{"formula": "InScO3", "sg": "R3m, rhombohedral", "xc": "DFT-PBEsol", "formation enthalpy [eV per atom]": -2.6}
{"formula": "Mg2Al2O5", "sg": "P63/mmc", "xc": "DFT-PBEsol", "K0 [GPa]": 172}
{"formula": "C4H6AuF6N2P", "sg": "Pa-3, cubic", "xc": "SevenNet-l3i5+D3(BJ) (machine-learned potential)", "atomic volume [Å³ per atom]": 12, "experiment": "volume = 11.80 Å³/atom (90 K, diffraction)"}
{"formula": "SnGe2SiSe8", "sg": "P-4, tetragonal", "case": "-1% isotropic strain within the (100) plane", "xc": "DFT-r2SCAN", "atomic volume [Å³ per atom]": 28}
{"formula": "Rb2CdGeSe4", "sg": "I-4, tetragonal", "case": "I-4 atomic arrangement with 33% mixed pairs", "xc": "DFT-PBEsol", "remark": "doubtful: it relaxed to a cell whose proportions differ from the given one's by over 8%", "atomic volume [Å³ per atom]": 32}
{"formula": "Hf4Pd3Au", "sg": "Pm, monoclinic", "xc": "DFT-PBEsol", "D(E) averaged from about 0.2 eV below to about 0.2 eV above EF [states/eV per atom]": 0.921}
{"formula": "FeCN2", "sg": "P63/mmc", "xc": "vdW-DF-cx", "remark": "not the ground state", "net magnetization [μB per atom]": 1.0}
{"formula": "Mn2Fe3Pt3", "sg": "R3m, rhombohedral", "case": "at 12 GPa", "xc": "DFT-PBEsol", "remark": "doubtful: the cells may be in different spin or electronic states, so their differences needn't come from the stated change", "volume strain εV [%]": -10.22}
{"formula": "Mo2CrS2Se4", "sg": "P3m1, trigonal", "xc": "PBEsol+DMFT", "remark": "not the ground state", "highest long-lived on-site d-electron moment in the paramagnetic (PM) phase [μB]": 0.695, "largest equal-time local magnetic moment of any d shell [μB]": 2.158, "quasiparticle mass enhancement factor m*/mb": 1.709}
{"formula": "Cs2CuNiCl6", "sg": "P-3m1, trigonal", "case": "at the lattice parameters of Rb2CuNiCl6", "xc": "DFT-r2SCAN", "average nearest-neighbor distance ⟨dNN⟩ [Å]": 2.616, "Cs-site bond length averaged over the 12 nearest neighbours [Å]": 3.556}
{"formula": "PtNiAl2", "sg": "Pm-3m", "xc": "EAM (force field)", "maximum zone-centre vibrational frequency of the computational cell [cm⁻¹]": 321.7, "total energy with respect to the Fm-3m-ordered phase [meV per atom]": -4.132}
{"formula": "PbSi3", "sg": "P3m1, trigonal", "xc": "DFT-PBEsol", "atomic volume [Å³ per atom]": 24}
{"formula": "Lu2WMo", "sg": "P4mm, tetragonal", "xc": "optPBE-vdW", "D(E) averaged from about 0.2 eV below to about 0.2 eV above EF [states/eV per atom]": 0.802, "average Fermi velocity [10⁵ m/s]": 3.466}
{"formula": "WMoTe4", "sg": "Amm2", "xc": "revTPSS", "calculated direct gap Eg,dir [eV]": 1.052}
{"formula": "Cd4HgSe5", "sg": "I4/mmm", "xc": "DFT-PBEsol", "D(E) averaged from about 0.2 eV below to about 0.2 eV above EF [states/eV per atom]": 0.323}
{"formula": "Si5Se6", "sg": "C2/m", "xc": "WC", "D(E) averaged from about 0.4 eV below to about 0.4 eV above EF [states/eV per atom]": 0.351}
{"formula": "BaLaCuS2Te", "sg": "Cmcm, orthorhombic", "xc": "DFT-PBEsol", "formation enthalpy [eV per atom]": -1.6}
{"formula": "Pb4GeS4Se", "sg": "R3m, rhombohedral", "case": "at the lattice parameters of Sn4GeS4Se", "xc": "DFT-HSE06", "calculated direct gap Eg,dir [eV]": 0.627}
{"formula": "YRh2GaSn", "sg": "P4/nmm, tetragonal", "xc": "DFT-r2SCAN", "D(E) averaged from about 0.2 eV below to about 0.2 eV above EF [states/eV per atom]": 0.684}
{"formula": "BaPbHgO2Cl2", "sg": "Cm", "case": "on the lattice of BaPbHgO2Br2", "xc": "DFT-HSE06", "calculated VBM–CBM gap [eV]": 4.1}
{"formula": "C19H14F6N2", "sg": "P-1, triclinic", "case": "at 0.5 GPa", "xc": "HSE06+D3", "remark": "doubtful", "direction-averaged hole mass mh (harmonic mean) [m₀]": 4.821}
{"formula": "MoWGe4", "sg": "Cmmm", "case": "at 8 GPa", "xc": "DFT-r2SCAN", "unit-cell edge length a [Å]": 4.634, "cell length b [Å]": 8.084, "unit cell dimension c [Å]": 4.636, "mass density [g/cm^3]": 10.91, "average nearest-neighbor distance ⟨dNN⟩ [Å]": 2.643, "min. W–1NN distance [Å]": 2.664}
{"formula": "MoWCo4Ni2", "sg": "Cmmm, orthorhombic", "case": "+2.4% isotropic strain within the (010) plane", "xc": "HSE12+SOC", "calculated VBM–CBM gap [eV]": 0.0}
{"formula": "Sn3Si5C6Ge2", "sg": "P3m1", "case": "+1.6% biaxial strain in the (0001) plane, other dimensions held", "xc": "DFT-r2SCAN", "calculated VBM–CBM gap [eV]": 0.0}
{"formula": "C10H8", "sg": "P21/c", "xc": "DSH", "calculated direct gap Eg,dir [eV]": 5.302, "experiment": "optical gap = 3.9 eV (lowest singlet exciton)"}
{"formula": "Ag2HgSiSeTe3", "sg": "Cm, monoclinic", "xc": "DFT-PBEsol", "remark": "doubtful: the gap is so narrow that the bands may be crossed or inverted", "calculated direct gap Eg,dir [eV]": 0.105}
{"formula": "Sn2MgO3", "sg": "Pmn21", "case": "+1% biaxial strain in the (001) plane", "xc": "DFT-r2SCAN", "calculated VBM–CBM gap [eV]": 1.7}
{"formula": "SbAuF6", "sg": "Fm-3m", "xc": "DFT-r2SCAN", "formation enthalpy [eV per atom]": -2.0}
{"formula": "FeB-type MnB", "case": "90° spin-spiral state", "xc": "DFT-PBEsol", "net magnetization [μB per atom]": 0.0, "experiment": "MnB (Pnma): saturation moment per atom = 0.96 μB"}
{"formula": "PtNb2S6", "sg": "P-1, triclinic", "case": "ordered, space group P-1", "xc": "BEEF-vdW", "remark": "doubtful: it includes the strain energy of another functional's geometry", "formation enthalpy [eV per atom]": -0.8}
{"formula": "CBr3F3Si", "sg": "C2/m, monoclinic", "xc": "HSE06+D3", "average Br-site bond length (first coordination sphere) [Å]": 2.177}
{"formula": "GaAlPAs", "sg": "Pmm2, orthorhombic", "case": "at 6 GPa", "xc": "DFT-PBEsol", "remark": "doubtful", "mean electronic dielectric constant ε∞": 9.988, "n_avg (long-wavelength limit, mean over directions)": 3.160}